Calculated properties

compound, symmetry, system, lab value, functional, remark, result
triclinic C₂₈H₁₈P₆, "P1̄, No. 2", -, -, MVS, doubtful, reciprocal of the direction-averaged inverse hole effective mass 0.677 m₀
LaMnIn5, P4/mmm, -, -, r2SCAN+SOC, "doubtful: the run may have ended in a false, metastable or unconverged electronic or spin state", net magnetic moment μ 0.47 μB per atom
cubic Fe₃Sn, "Pm3̄n, No. 223", -, -, r²SCAN, -, ΔEf 0.09 eV atom⁻¹
MgCdHg2Te4, Pmm2, -, -, SCAN+rVV10, -, ΔEf -0.41 eV atom⁻¹
triclinic C₂₂H₁₂O₂, "P1, No. 1", -, -, mTASK, -, average electron effective mass 2.46 m₀
B2Cl3I3, P-6, at 0.5 GPa, -, HSE06+D3, -, a 6.892 angstrom; unit-cell edge length c 6.817 angstrom; crystal density 3.012 g/cm³; average nearest-neighbor distance ⟨dNN⟩ 1.920 angstrom; shortest bond length from Cl to its first coordination sphere 1.734 angstrom; maximum first-shell Cl–neighbour separation r_max 1.734 angstrom
trigonal CsScCdCl₆, "P312, No. 149", -, -, HSE06, -, ΔEf -1.94 eV atom⁻¹
monoclinic K₂Ag₂CuPdS₄, "Cm, No. 8", -, -, PBEsol, doubtful: the cell's symmetry or starting geometry may have kept it from a lower structure, V/N 19.6 Å³ per atom
tetragonal Mg₄Ag₄Bi₃Sb, "I4mm, No. 107", -, -, r²SCAN, -, elastic constant C33 79.40 GPa; elastic constant C44 14.29 GPa; Poisson's ratio (Hill) 0.384; longitudinal wave speed cL in a polycrystal 3.121 km/s; aggregate shear-wave velocity VS 1.355 km/s; Debye characteristic temperature from elastic data 159.7 K
NiTe, I4/m, -, -, PBEsol, -, DOS within ~0.2 eV of EF 0.694 states/eV per atom; Voigt–Reuss–Hill shear modulus 25.33 GPa; Young's modulus (Voigt–Reuss–Hill average) 69.35 GPa; elastic constant C11 99.21 GPa; elastic constant C12 80.80 GPa; elastic constant C13 67.59 GPa
FeIr4AgGa2, P4/mmm, -, -, PBEsol, -, crystal density 15.87 g/cm³; average nearest-neighbor distance ⟨dNN⟩ 2.605 angstrom; a 4.225 angstrom; unit-cell edge length c 6.286 angstrom; mean bond length between the Ir site and its 14 nearest neighbours 2.808 angstrom
Rb2SBr4, I4/mmm, +1.5% shear strain between [100] and [001], -, r²SCAN, doubtful: two programs disagree under PBEsol, reciprocal of the direction-averaged inverse hole effective mass 6.662 m₀
orthorhombic Ti₅VAg₈, "Cmmm, No. 65", -, -, PBEsol, not the ground state, V/N 16.3 Å³ per atom
orthorhombic CdNiO₂, "Pmmm, No. 47", -, -, HSE06, -, ΔEf -1.09 eV atom⁻¹
monoclinic seleninyl difluoride, "P2₁/m, No. 11", -, SeOF2 (Pca21): volume = 16.44 Å³/atom (diffraction), HSE06+D3, doubtful: two programs disagree under rev-vdW-DF2, V/N 17.1 Å³ per atom
tetragonal Ca₂SnMg₂Se₅, "I4mm, No. 107", -, -, MACE-MPA-0 (machine-learned potential), -, V/N 24.8 Å³ per atom
rhombohedral KYIn₂Cl₆, "R3, No. 146", R3 order with 100% unlike pairs, -, PBEsol, -, V/N 31.6 Å³ per atom
HfCuGa2, Cmcm, -, -, r²SCAN, -, maximum first-shell Ga–neighbour separation r_max 3.247 angstrom
orthorhombic Fe₃Ni, "Immm, No. 71", -, -, r²SCAN, -, theoretical band gap Eg 0.00 eV
triclinic As₄SO₇, "P1̄, No. 2", at 6 GPa, -, r2SCAN+D3(BJ), -, V/N 13.3 Å³ per atom
tetragonal germanium disulphide, "P4₂/nmc, No. 137", +3% uniaxial strain along [001], unstrained GeS2 (phase not stated): band gap = 3.4 eV, rVV10, -, theoretical band gap Eg 0.79 eV
Sc3Ti3FeBiSb, P-62m, -, -, SevenNet-0 (machine-learned potential), -, bulk modulus B 70 GPa
rhombohedral PtNi₃S₆, "R3̄, No. 148", R-3 order with 12% unlike pairs, -, HSE03, doubtful: it includes the strain energy of another functional's geometry, energy per atom referenced to the R3 atomic arrangement 10.16 meV atom⁻¹
monoclinic Cd₂V₃O₈, "C2/m, No. 12", -, -, TPSS, -, net magnetic moment μ 0.23 μB per atom